Crystal, Symmetry, System, Functional, Remark, Result, experimental value
La2CoInO6, P21/c, at 600 K, r²SCAN+U, -, median free path (heat carriers) 18 nm; median speed (heat carriers) 2.9 km/s; median lifetime (heat carriers) 5.2 ps, -
Ca2ScAlS5, Cmc21, at 300 K, r2SCAN, -, frequency below which heat is carried in 100 nm grains (50%) 97 cm-1; frequency below which heat is carried in 100 nm grains (90%) 248 cm-1, -
monoclinic Ba2InF7, "P21/c, no. 14", -, r2SCAN, -, strongest infrared line 238 cm-1; strongest infrared line's intensity 367 km/mol; total infrared intensity 2219 km/mol; highest polar longitudinal frequency 457 cm-1, -
orthorhombic MoO3 (molybdic oxide), "Pnma, no. 62", mobile electrons, r²SCAN with spin–orbit coupling, -, Seebeck coefficient at 600 K (doping 1e+18 per cm³) -689 μV/K; Seebeck coefficient at 600 K (doping 1e+19 per cm³) -491 μV/K; Seebeck coefficient at 600 K (doping 1e+20 per cm³) -294 μV/K; Seebeck coefficient at 600 K (doping 1e+21 per cm³) -107 μV/K, -
chalcopyrite cadmium germanium phosphide, -, -, r2SCAN, -, band gap's slope at 300 K (by vibrations at a fixed lattice) -0.24 meV/K; band gap's zero point shift (by vibrations at a fixed lattice) -47 meV; band gap's shift at 300 K (by vibrations at a fixed lattice) -95 meV, -
monoclinic Sc2(CN2)3 (scandium carbodiimide), "C2/m, no. 12", hole carriers, r²SCAN with spin–orbit coupling, -, highest power factor over relaxation time (300 K) 8.5 ×10¹⁰ W/(m K² s); highest power factor over relaxation time (600 K) 17 ×10¹⁰ W/(m K² s); highest power factor over relaxation time (900 K) 26 ×10¹⁰ W/(m K² s), -
orthorhombic Ba4InTaO8, "Cmmm, no. 65", hole carriers, HSE06 with spin–orbit coupling, -, Seebeck coefficient at 300 K (doping 1e+18 per cm³) 591 μV/K; Seebeck coefficient at 300 K (doping 1e+19 per cm³) 395 μV/K; Seebeck coefficient at 300 K (doping 1e+20 per cm³) 218 μV/K; Seebeck coefficient at 300 K (doping 1e+21 per cm³) 127 μV/K, -
zinc-blende MnSe, F-43m, -, r2SCAN, -, nearest neighbours (Mn–Se) 2.53 Å, -
SrCaB5O9Cl·H2O, P1, -, r2SCAN, -, mean on site force constant (Sr) 92 N/m; mean on site force constant (Ca) 104 N/m; mean on site force constant (H) 263 N/m; mean on site force constant (B) 588 N/m; mean on site force constant (O) 441 N/m; mean on site force constant (Cl) 48 N/m, -
monoclinic AgHg2InSe4, "Cm, no. 8", -, r²SCAN+rVV10, -, energy of formation -0.3 eV per atom, -
cubic cesium silver antimony chloride, -, -, r²SCAN+rVV10, -, volume 30 Å³ per atom, "volume = 30.32 Å³/atom (213 K, diffraction)"
monoclinic In2S5, "Cc, no. 9", at 300 K, r²SCAN+rVV10, -, frequency below which heat is carried (50%) 39 cm-1; frequency below which heat is carried (90%) 117 cm-1, -
tetragonal HfMn2Si2, "I4/mmm, no. 139", -, PBEsol, -, "electron phonon coupling lambda (carriers by spin, minority) 0.21; transport electron phonon coupling (carriers by spin, minority) 0.22", -
orthorhombic Ba2Bi2O7, "Imma, no. 74", -, r²SCAN with spin–orbit coupling, "The undoped crystal's own electrons and holes change the coefficient by 10 μV/K or more up to 10¹⁸ per cm³ at 600 K and up to 10²⁰ at 900 K, and the second set's often at heavier doping and lower temperature too. Those values, of which some even have their sign reversed, hang on the gap, and on giving electrons and holes the same relaxation time. r2SCAN usually makes a gap too narrow. HSE06 gives these bands a gap of 1.47 eV", "undoped Seebeck coefficient (a, 600 K) -528 μV/K; undoped Seebeck coefficient (a, 900 K) -376 μV/K; undoped Seebeck coefficient (b, 600 K) -461 μV/K; undoped Seebeck coefficient (b, 900 K) -337 μV/K; undoped Seebeck coefficient (c, 600 K) -253 μV/K; undoped Seebeck coefficient (c, 900 K) -190 μV/K", -
cubic Gd2O3 (gadolinium(III) oxide), "Ia-3, no. 206", -, r2SCAN, -, mean on site force constant (Gd) 232 N/m; mean on site force constant (O) 148 N/m, -
Sr2Al2SiO7, P21, electrons, r²SCAN with spin–orbit coupling, -, Seebeck coefficient at 600 K (doping 1e+18 per cm³) -479 μV/K; Seebeck coefficient at 600 K (doping 1e+19 per cm³) -284 μV/K; Seebeck coefficient at 600 K (doping 1e+20 per cm³) -114 μV/K, -